Computed values

compound  space group  case  experiment  method  remark  result
HfGeSi2O8  P2221  -  -  DFT (PBE)  -  V/N 10.7 Å^3/atom
rhombohedral PbSc2TiO6 (lead scandium titanium oxide)  R32  at 9 GPa  -  hybrid DFT (HSE06)  -  calculated electronic band gap 2.36 eV
tetragonal ZnSn3O4 (zinc tin oxide)  P4mm  at 6 GPa  -  rVV10  -  electron effective mass 0.43 m0
NbTi2Si2Ge  P2/m  -  -  DFT (r2SCAN)  -  unit-cell parameter a 2.950 angstrom; lattice parameter b 3.711 angstrom; lattice parameter c 8.570 angstrom; ρ 5.646 g/cc; average nearest-neighbour interatomic distance 2.576 angstrom; conventional unit-cell parameter β 95.78 deg
orthorhombic HfTi3Se5O3  Pmm2  at 6 GPa  -  DFT (PBEsol)  -  largest Hf–ligand distance in the first coordination shell 1.993 angstrom; volume change -6.026 %
Bi2S3  -  sheet  -  WC  -  electron effective mass 0.15 m0
Ru2CoNi2Si10  R3m  at 8 GPa  -  SCAN  -  density of states within about 0.4 eV of the Fermi energy 0.295 states/eV per atom
tetragonal SnGeN2  I-42d  at 9 GPa  -  DFT (r2SCAN)  -  V/N 13.4 Å^3/atom
rhombohedral InGa3AlP5 (indium gallium aluminum phosphide)  R3m  (0001) biaxial strain, ε = +2.25%  -  DFT (r2SCAN)  without LO-TO splitting  ω_max(Γ) 450 cm⁻¹
InGaO3 II  -  +2% equibiaxial strain in (0001), other strain components zero  -  DFT (PBEsol)  -  lowest q = 0 optical phonon frequency ν_opt (minus sign if imaginary) 82.06 cm⁻¹; orientationally averaged electronic relative permittivity εr,∞ 4.777; orientationally averaged refractive index in the long-wavelength limit 2.186
Ag3AsSe3  R3c  at 3 GPa  Ag3AsSe3 (R3c) at ambient pressure: volume = 23.06 Å³/atom (diffraction)  DFT (r2SCAN)  -  V/N 21.9 Å^3/atom
HfZr2WI12  R-3m  -  -  DFT (LDA)  -  V/N 42.6 Å^3/atom
tetragonal Cd2ZnTe3 (cadmium zinc telluride)  I-4m2  at 1 GPa  -  DFT (PBEsol)  -  calculated Eg (direct) 0.824 eV
ZrNCl  -  nanosheet, strained +2.4% along both in-plane axes  -  HSE06@PBE  -  calculated electronic band gap 2.92 eV
Hf5ZrN6  P2/m  -1% biaxial strain in the (001) plane  -  DFT (r2SCAN)  -  V/N 11.4 Å^3/atom
cubic CdNi2O4 (cadmium nickel oxide)  Fd-3m  in the unit cell of ZnNi2O4  -  DFT (PBEsol)  -  calculated electronic band gap 0.00 eV
rhombohedral LiOH  R3m  -  LiOH (P4/nmm): volume = 9.08 Å³/atom (diffraction)  PBE+D3(BJ)  -  V/N 7.5 Å^3/atom
monoclinic PtGeSb2TeSe4  Cm  -  -  DFT (r2SCAN)  -  calculated electronic band gap 0.00 eV
Pb2ZrTiO6  P4mm  -  -  DFT (LDA)  -  calculated electronic band gap 2.39 eV
Mo2Zr2C3N  R-3m  -  -  DFT (PBEsol)  -  V/N 11.3 Å^3/atom
orthorhombic Ta3NbSe16I2  F222  uniaxial [001] strain of -1%  -  DFT (PBEsol)  -  calculated Eg (direct) 0.175 eV
tetragonal LaMg4Si3 (lanthanum magnesium silicide)  P4/mmm  -  -  DFT (PBE)  -  calculated electronic band gap 0.00 eV
cubic AlP (aluminum phosphide)  Fm-3m  in the unit cell of AlAs  unstrained AlP (F-43m): zone-centre TO phonon = 13.2 THz  PET-OMAD-S (machine-learned potential)  without LO-TO splitting  ω_max(Γ) 111 cm⁻¹
Ga2InN3  P-3m1  -  -  PET-OMat-S (machine-learned potential)  -  elastic stiffness c44 98.24 GPa; νH 0.264; longitudinal sound velocity vl (polycrystalline) 6.606 km/s; vt (polycrystal) 3.743 km/s; Debye temperature from elastic constants 559.5 K
In5Ga2PAs6  R3m  -1.5% biaxial strain in the (0001) plane  -  DFT (PBEsol)  -  elastic strain energy 4.811 meV per atom; avg. in-plane stress (+ = tension) -1.946 GPa
monoclinic Al-Ta-Co compound Al2TaCo3  Cm  -  -  PET-OMat-S (machine-learned potential)  -  V/N 13.0 Å^3/atom
WMo3O12 (tungsten molybdenum oxide)  -  nanosheet  -  hybrid DFT (HSE06)  doubtful  ionization potential 9.14 eV
monoclinic TlTi5S8 (thallium titanium sulfide)  C2/m  -  -  DFT (PBEsol)  -  V/N 17.8 Å^3/atom
PtNi7Si4  P-3m1  at 5 GPa  -  DFT (r2SCAN)  -  density of states within about 0.4 eV of the Fermi energy 0.452 states/eV per atom
monoclinic Ge2SiN4  Cc  +2.4% equibiaxial strain in (001), other strain components zero  -  HSE06@PBE  -  calculated Eg (direct) 3.571 eV
orthorhombic TaNb3N4 (tantalum niobium nitride)  Pmm2  (001) biaxial strain, ε = -2%  -  PET-OMAD-S (machine-learned potential)  -  V/N 10.2 Å^3/atom
tetragonal HfO2  -  at 10 GPa  -  DFT (PBE)  -  volume change -4.856 %